DFT results

revPBE run on AlGaN2 (space group P3m1) finished: volume = 11.6 Å³/atom
DFT-PBE run on PtCu2Al2 (space group R3m) finished: volume = 14.2 Å³/atom
GFN1-xTB (tight binding) run on Ge7Si6Sn (space group R3m), -1% uniaxial strain along [0001] finished: volume = 23.6 Å³/atom
PET-OMAD-S (machine-learned potential) run on HgTe2Zn (space group P3m1) finished: volume = 31.2 Å³/atom
DFT-PBEsol run on Sr2InVO6 (space group P4/mmm) finished: volume = 12.7 Å³/atom
DFT-PBEsol run on HfNbO6Pb2 (space group P4/mmm), +1.5% biaxial strain in the (001) plane finished: volume = 13.8 Å³/atom
DFT-PBEsol run on rhombohedral KNbO3 (space group R3m) finished: volume = 12.8 Å³/atom; vs observed: KNbO3 (P4mm): volume = 12.98 Å³/atom (diffraction)
MACE-MPA-0 (machine-learned potential) run on Mg4SSeTe2 (space group Pm) finished: volume = 29.7 Å³/atom